Calculated properties

Calculations on Co2NaSe2 in I4/mmm, No. 139 (double counting: fixed, bands: pbesol, kelvin: 600) with PBEsol+DMFT at 600 K with a fixed double counting, paramagnetic yield a paramagnet's gap by DMFT of 0.0 eV, a mass enhancement by DMFT of 3.98, an electronic heat capacity coefficient γ by DMFT, per formula unit of 134.2 mJ/(mol K²), a paramagnet's largest lasting local moment along one axis by DMFT of 1.56 μB and a largest instantaneous local moment along one axis by DMFT of 1.90 μB.
With r2SCAN, we obtain for Zr2B2N in P-6m2, No. 187 a density of 6.59 g/cm³, an energy above competing phases of 38 meV/atom, a cohesive energy of 7.09 eV/atom and a states at Fermi level of 0.20 per eV per atom.
Calculations on Al4PdCo2 in I4/mmm, No. 139 with r2SCAN yield a volume of 13.9 Å³ per atom.
Experimentally, Ti3O5 (C2/m) has a band gap of 0.14 eV. Calculations on trititanium pentoxide in P21/c, No. 14 with r²SCAN+U yield a calculated band gap of 0.53 eV.
With r2SCAN, we obtain for VSr3Sb3 in P-1, No. 2 a density of 4.88 g/cm³, an energy above competing phases of 71 meV/atom, a cohesive energy of 3.49 eV/atom and a states at Fermi level of 0.15 per eV per atom.
With r²SCAN+rVV10, we obtain for BiSbF in P1, No. 1 a magnetic moment of 0.00 μB per atom.
With r2SCAN, we obtain for Cu2Ba3O5 in Cmcm, No. 63 a largest atomic moment of 0.48 μB and a magnetisation of 0.00 T.
Calculations on Mg8Bi2Te5 in C2, No. 5 with r²SCAN+rVV10 yield a shear modulus of 14 GPa and a Young's modulus of 38 GPa.
With r2SCAN, we obtain for TaHf2C in P4/nmm, No. 129 a calculated band gap of 0.00 eV.
Calculations on CoW2TiB3 in Cmcm, No. 63 (pH: 7) with a Pourbaix diagram (r²SCAN, with tabulated energies of ions and oxides) yield a driving force to decompose in water at pH 7 and 1.23 V of 6.33 eV per atom, a share of its atoms other than O and H that dissolve or leave as gas at pH 7 and 1.23 V of 71 % and a volume of the solids with oxygen that it turns into at pH 7 and 1.23 V, over its own of 0.9.
With r²SCAN+U, we obtain for Fe3Sc2GaO9 in P-3c1 a formation energy of -2.46 eV per atom.
Calculations on CrSbO3 in R-3, No. 148 with r²SCAN+U+rVV10 yield a largest atomic moment of 2.39 μB, a magnetisation of 0.00 T and a lead of parallel spins over the best other order of -48.5 meV per magnetic atom.